DFT results

CsIrS₂O₈ (P1̄) was studied in the study of doping limits (r²SCAN, against HSE06's band edges), where its n-type Fermi-level pinning position below the conduction band edge equals 2.47 eV.
TcTi₁₅Pb₈O₃₉N (Cm) was studied in r²SCANh (remark: the magnetic order is undecided), where its largest atomic magnetic moment equals 0.83 Bohr magnetons and its spontaneous magnetization equals 0.03 T.
Ba3LaRu2Ta2O12 (P-4m2) was studied in r2SCAN, where its formation energy from the elements equals -2.80 eV per atom.
Within r2SCAN, Nb₂TaO₆ (P2₁/c) is found to have an elastic shear modulus of 89 GPa and an E of 237 GPa.
IrAl₃Sc₂Ba₆O₁₅ (P6̄m2) was studied in r2SCAN, where its theoretical E_g equals 1.12 eV.
Within r2SCAN, wolframite TaInO₄ (P2/c) is found to have a volume of 12.1 Å³/atom. As measured, TaInO4 (P2/c) has a volume of 11.98 Å³/atom (diffraction).
Within HSE06, KCs₂B₆O₁₀Br (Cm) is found to have a theoretical min. direct gap of 6.51 eV and a theoretical SOC-corrected band gap of 6.37 eV.
Zr₂N₂Te (P6₃/mmc) was studied in r2SCAN, where its bulk modulus equals 140 GPa.
Within rev-vdW-DF2, As₂Te₂Se (R3̄m) is found to have a ρ_calc of 6.03 g cm⁻³ and an energy relative to competing phases of -15 meV atom⁻¹.
Within r2SCAN, the (101) surface plane of Zn₅O₄F₂ (Pnnm) is found to have a γ_surf of 1.11 J m⁻².
Within r2SCAN, Ca10AgO2(PO4)6 (P-3) is found to have a formation energy from the elements of -3.00 eV per atom.
Within r2SCAN, the (210) surface plane of CoNbSi (Pnma) (nonmagnetic calculation) is found to have a vacuum work function of 4.63 eV.